First-principles data

| Crystal | Space group | Case | Method | Remark | Result | measured |
|---|---|---|---|---|---|---|
| Er2MgCo2 | Cmmm | - | DFT (r2SCAN) | - | volume 20.9 Å³/atom | - |
| Na5ICl4 | No. 87 | - | DFT (r2SCAN) | - | E_ST(h⁺) 0.98 eV; STH level depth 2.62 eV | - |
| LiUN2 | I41/amd | - | DFT (r2SCAN) | - | theoretical minimum vertical gap between the valence and conduction bands 0.91 eV | - |
| Na4TeI2 | No. 166 | - | r2SCAN+rVV10 | - | calculated density 3.09 g/cc; E_compound − E_competing phases 72 meV atom⁻¹; cohesive energy E_c 2.66 eV per atom | - |
| TbNa3Cl6 | No. 14 | - | r2SCAN+rVV10 | - | calculated density 3.00 g/cc; E_compound − E_competing phases 13 meV atom⁻¹ | - |
| BiSb3O4F12 | No. 1 | - | HSE06+D3 | - | volume 14.0 Å³/atom | - |
| LiGeBr3 | No. 148 | - | DD-RSH-CAM with spin-orbit coupling | - | theoretical E_g 4.57 eV | - |
| β-Li3TaO4 | C2/c | - | r2SCAN+rVV10 | - | formation enthalpy -2.74 eV per atom | - |
| (001) Ag3Sb surface | No. 59 | - | DFT (r2SCAN) | - | electron work function 4.50 eV | - |
| MoNa3O4Br | No. 129 | element: Na, temperature: 600, vacancies: 2 | PET-MAD, by classical dynamics | - | base-10 logarithm of the sodium tracer diffusivity D* (or its upper bound) at 600 K and 2% vacancies on the Na sublattice, by MD using a universal MLIP -6.29 cm²/s; log₁₀ σ_Na (ionic, 600 K, 2% of Na sites vacant, universal-potential MD, value or upper limit) -1.42 S/cm; Arrhenius activation energy of sodium diffusivity with 2% of sodium sites unoccupied from MD simulations using a foundation potential 0.25 eV | - |
| TaAlO4 | No. 13 | - | DFT (r2SCAN) | - | volume 10.0 Å³/atom | TaAlO4 (C2/m): volume 11.73 Å³/atom (diffraction) |
| Ba3YTe2Se3 | P63/mcm | (10-10) surface | r2SCAN+rVV10 | - | E_surf 0.53 J/m2 | - |
| crystal of ZnTe grown at anion share 0.35 and a temperature of 900 °C, with phosphorus doping of 10^17.8 per cm³ | - | - | Our DFT code (r2SCAN) | in holes, at the solubility limit | log₁₀(doping limit/cm⁻³) 20.20 | - |
| CaPbB2O6 | No. 148 | - | a calculation of effective masses (r2SCAN on HSE06+D3's structure, without spin-orbit coupling) | - | mean hole effective mass m_h* 2.62 mₑ; electron density-of-states effective mass 1.15 mₑ; smallest principal value of the conduction-band effective mass tensor 0.74 mₑ; effective electron mass m_n* in the direction of largest mass 3.66 mₑ; interband spacing to the next-higher band at the electron band edge 4.57 eV; valence-band DOS effective mass 7.75 mₑ | - |
| Sn in Si(001) under Cl at Δμ = −0.05 eV | - | - | Our DFT code (r2SCAN) | - | γ 0.429 J/m2; average surface stress τ_avg 0.336 N/m; phase-boundary distance 0.95 eV; energy of the segregated relative to the unsegregated state -0.129 eV | - |
| ThBi2O4Cl2 | No. 139 | - | r2SCAN+D4 | - | volume 17.3 Å³/atom | - |
| Y3In5 | Cmcm | - | DFT (PBE) | - | volume 26.1 Å³/atom | - |
| LuRe2SiC | Cmcm | - | DFT (r2SCAN) | - | total magnetic moment per atom 0.00 Bohr magnetons per atom | - |
| cubic perovskite BaLiH3 | - | - | r2SCAN+rVV10 | - | total magnetic moment per atom 0.00 Bohr magnetons per atom | - |
| 0.5-µm-thick AlIn3As3P layer doped at 1 × 10¹⁵ cm⁻³ | - | - | golden-rule ionisation rates on PBE orbitals with energies matched to HSE06 | - | electron ionization threshold energy 3.35 eV | - |
| SnLiIO6 | No. 149 | - | hybrid DFT (HSE06) | - | theoretical minimum vertical gap between the valence and conduction bands 2.79 eV | - |
| LuSi | No. 63 | - | DFT (PBE) | - | volume 20.0 Å³/atom | - |
| Al-doped Si (2×10¹³ cm⁻³) under +0.4% strain | - | - | VASP (PBEsol) | - | binding energy (BE) 40.0 meV; root-mean-square radius √⟨r²⟩ 2.68 nm | - |
| MnBrCl | No. 25 | - | r2SCAN+rVV10 | - | FM stabilisation energy against the most favourable competing order -78 meV per magnetic atom | - |